Compound, Space group, System, measured, Method, Remark, Result
Hf2PdSb3, P-4m2, -, -, DFT (PBEsol), -, mean atomic volume 21 Å³ per atom
In₅Al₂P₄As₃, R3m, -, -, DD-r²SCANH+SOC, -, calculated minimum direct band gap 1.355 eV
ScPdAg, Cmcm, -, -, optB88-vdW, -, average DOS within approximately ±0.2 eV of the Fermi level 0.499 states/eV per atom
Ag, Fm-3m, +1.5% biaxial strain in the (110) plane, -, EAM (force field), -, strain energy 4.138 meV atom⁻¹; mean biaxial stress (tension positive) 2.542 GPa
Zr₂As, I4/mmm, +2% uniaxial strain parallel to [001], -, LAK, -, average DOS within approximately ±0.2 eV of the Fermi level 0.540 states/eV per atom
rhombohedral lithium metaniobate, R3c, -, volume 10.55 Å³/atom (diffraction), MS2, -, mean atomic volume 11 Å³ per atom
Al₆PAs₂Sb₃, P3m1, (0001)-plane biaxial strain: +1.5%, -, SCAN+rVV10, -, mean atomic volume 26 Å³ per atom
CsKAuP, Ama2, in the unit cell of RbKAuP, -, DD-r²SCANH+SOC, -, calculated minimum direct band gap 1.903 eV
Fr₂AuScBr₂Cl₄, I4/mmm, -, -, HSE06+BSE, -, binding energy Eb of the lowest-energy direct exciton 1.234 eV; index of refraction n at a wavelength of 589 nm accounting for electron-hole attraction 2.017
Ba₂CuSi, R3m, -, -, r²SCAN+SOC, -, E_f -0.3 eV/atom
TlGa₂AlAs₄, I4̄2m, -, -, DFT (PBEsol), -, mean atomic volume 24 Å³ per atom
Y3Rh2Ag, P4/mmm, -1.5% biaxial strain in the (001) plane, -, DFT (PBEsol), -, frequency of the lowest Γ-point optical mode (negative values denote imaginary frequencies) 63.15 cm^-1
Pb2Sb2O7, C2/m, -, -, SOGGA, -, frequency of the lowest Γ-point optical mode (negative values denote imaginary frequencies) 52.33 cm^-1; mean clamped-ion dielectric constant 5.209; polarization-averaged long-wavelength refractive index 2.282
Ca2Co3Au, R-3m, -, -, PET-OMat-S (machine-learned potential), -, frequency of the lowest Γ-point optical mode (negative values denote imaginary frequencies) 92.87 cm^-1
Ag₂CaO₄, I4₁/a, -, -, GW (G0W0 from r²SCAN), -, calculated minimum direct band gap 2.393 eV
HfTe, I4₁md, -, -, MS-PBEl, -, relative total energy (P6̄m2 phase taken as zero) 24.27 meV atom⁻¹
ordered Hg₀.₂₅Zn₀.₇₅Se, P4̄3m, -, -, DFT (PBEsol), -, calculated minimum direct band gap 0.568 eV
B₅PAs₂Sb₂, Imm2, -, -, DFT (PBEsol), -, calculated minimum direct band gap 0.906 eV
GaSiCN, P3m1, in the unit cell of AlSiCN, -, HSE06 hybrid DFT, -, calculated minimum direct band gap 4.499 eV
ScCoIr₂B₂, Cccm, -, -, HSE03, -, average DOS within approximately ±0.4 eV of the Fermi level 0.279 states/eV per atom
TaNb₂Au₆Al₃, Cmmm, -, -, PET-OMAD-S (machine-learned potential), without LO-TO splitting, highest phonon wavenumber at q = 0 (without LO–TO splitting) 281 cm^-1
LaIrSiO, P4/nmm, -, -, HSE06 hybrid DFT, without LO-TO splitting, highest phonon wavenumber at q = 0 (without LO–TO splitting) 687 cm^-1
orthorhombic AgCNS, -, -, AgCNS (C2/c): formation enthalpy 87.91 kJ/mol, DFT-LDA, -, E_f 0.2 eV/atom
SrAg₂PbCl₆, R3̄, P = 3 GPa, -, r2SCAN meta-GGA, -, change in cell volume -10.69 %
ScTi₃N₄, Cmmm, -, -, DFT (PBEsol), -, electron-phonon resistivity at 300 K 18 μΩ cm
ScZrRhCu, F-43m, +0.75% biaxial strain in the (001) plane, -, PET-OMAD-S (machine-learned potential), without LO-TO splitting, highest phonon wavenumber at q = 0 (without LO–TO splitting) 236 cm^-1
δ-AuSn, -, +1% uniaxial strain parallel to [112̄0], unstrained AuSn (P63/mmc): resistivity 11.1 μΩ cm (298 K), r2SCAN meta-GGA, "doubtful: the k-mesh, or the interpolation on it, may be too coarse", electron-phonon resistivity at 300 K 12 μΩ cm
ordered Mo₀.₂₅W₀.₇₅Se₂, P6̄m2, -, -, HISS, -, calculated minimum direct band gap 1.962 eV
Ca2SSe, P4/mmm, -0.75% biaxial strain in the (001) plane, -, LAK, -, calculated band gap 2.9 eV
Hf₂TaVC₄, Cmmm, -, -, PET-OMat-S (machine-learned potential), -, frequency of the lowest Γ-point optical mode (negative values denote imaginary frequencies) 97.81 cm^-1
Pb3CdSTe3, R3m, -, -, DFT (PBEsol), -, directional harmonic mean hole mass ⟨1/mh*⟩⁻¹ 0.243 mₑ; shear modulus (VRH average) 20.54 GPa; E_VRH 54.35 GPa; stiffness matrix element C11 78.42 GPa; stiffness matrix element C12 36.83 GPa
RuAlCl₆, R3̄m, -1% uniaxial strain parallel to [0001], -, rVV10, "not the ground state; doubtful: the run may have ended in a false, metastable or unconverged electronic or spin state", maximum phonon frequency at Γ (simulation cell) 386.5 cm^-1